In the lab, SZn (F-43m) shows a highest zone-centre phonon of 277.5 cm⁻¹ (16 K, Raman scattering). Within r2SCAN+D4, 9R-SZn (space group R3m, #160) (remark: without LO-TO splitting) is found to have a highest optical phonon frequency at Γ of 344 cm^-1.

CaMnF6 (space group R-3m) was studied in PET-OMat-S (machine-learned potential) (remark: without LO-TO splitting), where its highest optical phonon frequency at Γ equals 590 cm^-1.

WFe3Si2 (space group P4/mmm) (+0.75% uniaxial strain along [100]) was studied in SevenNet-0 (machine-learned potential) (remark: without LO-TO splitting), where its highest optical phonon frequency at Γ equals 366 cm^-1.

Within GGA-PBEsol, rhombohedral As₃Bi₂GaIn₄ (space group R3m, #160) (using the GaIn₄As₃Sb₂ cell parameters) (remark: without LO-TO splitting) is found to have a highest optical phonon frequency at Γ of 246 cm^-1.

rhombohedral AgOSY (space group R3̄m, #166) (using the YAgOSe cell parameters) was studied in r²SCAN (remark: without LO-TO splitting), where its highest optical phonon frequency at Γ equals 474 cm^-1.

trigonal OV₂ (space group P3̄m1, #164) was studied in GGA-PBEsol (remark: without LO-TO splitting), where its highest optical phonon frequency at Γ equals 500 cm^-1.

orthorhombic Ba₂O₇Ta₂ (space group Cmcm, #63) (at 20 GPa) was studied in r²SCAN (remark: without LO-TO splitting), where its highest optical phonon frequency at Γ equals 943 cm^-1.

Within HSE, orthorhombic Au₂Pd₃Zr (space group Cmmm, #65) (-1% biaxial strain parallel to (001)) (remark: without LO-TO splitting) is found to have a highest optical phonon frequency at Γ of 199 cm^-1.